We ran GGA-PBEsol on Ba2CdN2 (I4/mmm) (-0.5% uniaxial strain parallel to [110]) (remark: doubtful) and found that its conduction-band effective mass is 0.96 m_0. We ran MACE-MPA-0 (machine-learned potential) on Sc3Au2Ag (P4/mmm) and found that its elastic tensor component C44 is 45.88 GPa, its ν_VRH is 0.295, its aggregate compressional wave velocity VP is 3.825 km s⁻¹, its transverse elastic wave velocity in the polycrystal is 2.064 km s⁻¹ and its θD from elastic constants is 252.5 K. We ran TPSSh on BeCd3S4 (P-43m) and found that its calculated energy band gap is 2.49 eV. We ran r2SCAN meta-GGA on HfGeO4 (Cmmm) and found that its conduction-band effective mass is 0.36 m_0. When C18H10S4 (P-1) is calculated with rVV10 (remark: doubtful: the cell isn't fully relaxed; without LO-TO splitting), the highest optical phonon frequency at Γ is 3127 1/cm. When Ba3Mg2Cu2Sb4 (P-3m1) is calculated with GGA-PBEsol (remark: without LO-TO splitting), the highest optical phonon frequency at Γ is 250 1/cm. We ran SevenNet-l3i5 (machine-learned potential) on BaCdBiCl (P4/nmm) and found that its isotropic shear modulus μ (Hill approximation) is 8.69 GPa, its Young's modulus (Voigt–Reuss–Hill average) is 23.88 GPa, its elastic tensor component C11 is 43.29 GPa, its elastic tensor component C12 is 30.06 GPa, its elastic tensor component C13 is 24.55 GPa and its elastic tensor component C33 is 40.71 GPa. When Al3InP4S12Se4 (P1) (on the lattice of Al3GaP4S12Se4) is calculated with rVV10, the calculated minimum direct band gap is 2.107 eV. When AgCu4Mg3Zn (Fmm2) is calculated with r2SCAN meta-GGA, the cell volume per atom is 14.8 Å³/atom. When Fe9Al2Ga (C2/c) is calculated with r2SCAN meta-GGA, the calculated energy band gap is 0.00 eV. When ScTi2Cr3 (P4/mmm) ((001)-plane biaxial strain: +2.4%) is calculated with GGA-PBEsol (remark: doubtful), the unit cell dimension a is 3.162 Å, the unit-cell parameter c is 9.267 Å, the theoretical density is 5.316 g/cm³, the ⟨dNN⟩ is 2.687 Å, the minimum distance from Cr to its nearest neighbors is 2.640 Å and the longest Cr bond length in the first coordination shell is 3.162 Å. Measurements on Ba3Si4 (P42/mnm) find a formation enthalpy of -355 kJ/mol, or -0.525 eV per atom (give or take 0.032, by Knudsen effusion). When Ba3Si4 (Immm) is calculated with GGA-PBEsol, the heat of formation is -0.48 eV per atom.